Simulation summary

With r2SCAN+rVV10, we obtain for WMoP3As (Cm) a D(E) averaged from about 0.4 eV below to about 0.4 eV above E$_{F}$ of 0.331 states/eV per atom.

Calculations on the (010) MnNa$_{2}$Cl$_{4}$ surface (Pbam) (film thickness 18.1 Å) with revPBE yield a computed band gap E$_{g}$ of 2.34 eV.

With DFT-PBE, we obtain for the (111) L12 Zn$_{3}$Ti surface (Pm$\bar{3}$m) (film thickness 11.1 Å) a work function Φ of 3.88 eV.

With r2SCAN+D4, we obtain for a (10$\bar{1}$0)-oriented surface of CsCdBr$_{3}$ (cesium cadmium bromide) (P6$_{3}$/mmc) (film thickness 19.8 Å) a computed smallest valence-to-conduction band gap at the same k-point of 3.658 eV. Measurements on bulk CsCdBr3 (P63/mmc) find an optical gap of 4.1 eV (experimental value quoted from earlier work).

With PBE+D3(BJ), we obtain for the (11$\bar{2}$0) ordered Ga$_{0.6}$Al$_{0.4}$As surface (R3m) (film thickness 6.1 Å) (remark: doubtful: it includes the strain energy of another functional's geometry) a surface energy σ of 0.93 J/m^2.

With DFT-PBE, we obtain for the (001) B20 nickel monosilicide surface (P2$_{1}$3) (film thickness 6.8 Å) a mean nearest-neighbour distance of 2.324 Å, a separation of the film's two opposite outermost atomic planes of 5.357 Å and a smallest interatomic separation of 2.292 Å.

Calculations on TiHfZr$_{2}$Pb$_{4}$O$_{12}$ (Amm2) with DFT-PBE yield an average volume per atom of 14.4 Å³/atom.

Calculations on a 2D form of orthorhombic tin monoselenide (Pnma) (1 layer thick) with HSE06@PBE yield a computed band gap E$_{g}$ of 1.29 eV. Experimentally, SnSe (alpha phase monolayer, staggered black-phosphorus type, Pnma) has a band gap of 2.12 eV (monolayer, film, 4.2 K, scanning tunneling spectroscopy).